First-principles data

## Mo$_2$WSi$_6$, slab model of the (001) surface, t$_{film}$ ≈ 10 Å, surface ∥ parent {100}_tet, Ti replacing the outermost Mo
PBE results
total magnetic moment per atom: 0.0 μ_B/atom

## MnBi2S4 [R-3m], sheet, 1 layer
rev-vdW-DF2 results
total magnetic moment per atom: 0.7 μ_B/atom

## CoRh [No. 166]
PBEsol results
total magnetic moment per atom: 1.1 μ_B/atom

## NiFe$_2$Ru [No. 123]
PBEsol results
total magnetic moment per atom: 1.8 μ_B/atom

## Cu2Sb-type MnAlGe [P4/nmm], (001) surface, 11.7 Å film
PBEsol results
total magnetic moment per atom: 0.7 μ_B/atom

## α-MoCl$_3$, two-dimensional structure, 1L
rev-vdW-DF2 results
total magnetic moment per atom: 0.2 μ_B/atom

## AlCo, slab model of the (100) surface, thickness: approx. 8 Å, indexing: ordered cell, substitution: Ga for outermost Al
WC results
total magnetic moment per atom: 0.4 μ_B/atom

## fcc Fe [No. 225], (001)-oriented surface, thickness t = 3.5 Å
revPBE results
remark: not the ground state
total magnetic moment per atom: 2.8 μ_B/atom

## MoNiSi [F-43m]
r2SCAN results
total magnetic moment per atom: 0.6 μ_B/atom

## MnCo [No. 221]
PBE results
total magnetic moment per atom: 2.0 μ_B/atom

## NbTiN$_2$ [No. 187]
PBE results
total magnetic moment per atom: 0.2 μ_B/atom

## PdCo [No. 12]
BLYP results
total magnetic moment per atom: 1.1 μ_B/atom
measured: PdCo (alloy, Fm-3m): saturation moment per atom = 1.165 μB (magnetic induction)

## CeCu2Ge2(100) [I4/mmm], slab thickness = 4.1 Å
PBEsol results
total magnetic moment per atom: 0.2 μ_B/atom

## VAsBr [No. 156], two-dimensional structure, 3-layer stack
LDA results
total magnetic moment per atom: 0.0 μ_B/atom

## Ni$_2$PtFe [No. 47]
LDA (VWN) results
total magnetic moment per atom: 1.0 μ_B/atom

## alpha-MnTe, (11$\bar{2}$0)-oriented surface, thickness t = 8.4 Å
PBE results
remark: not the ground state
total magnetic moment per atom: 2.1 μ_B/atom

## Ru$_3$Cu [No. 221]
vdW-DF-cx results
total magnetic moment per atom: 0.3 μ_B/atom

## CrNaSe$_2$, slab model of the (11$\bar{2}$0) surface, thickness: approx. 8 Å, indexing: ordered cell, substitution: Ag for outermost Na
PBE results
total magnetic moment per atom: 0.8 μ_B/atom

## RhMn [No. 221], (110)-oriented surface, thickness t = 10.6 Å
PBEsol results
total magnetic moment per atom: 2.0 μ_B/atom

## B20 MnSi [P213]
LDA results
total magnetic moment per atom: 0.3 μ_B/atom
measured: saturation moment per atom = 0.2 μB (cubic B20, single crystal, SQUID magnetometry)

## CdCl2-type CoCl$_2$
PBEsol0 results
total magnetic moment per atom: 1.0 μ_B/atom

## VAlSe$_2$Te$_2$ [No. 6]
LDA results
total magnetic moment per atom: 0.1 μ_B/atom

## VGeSn [No. 43], (010)-oriented surface, thickness t = 11.2 Å
PBEsol results
total magnetic moment per atom: 0.2 μ_B/atom

## L10 FeNi [No. 123], (110)-oriented surface, thickness t = 10.5 Å
PBEsol results
total magnetic moment per atom: 1.7 μ_B/atom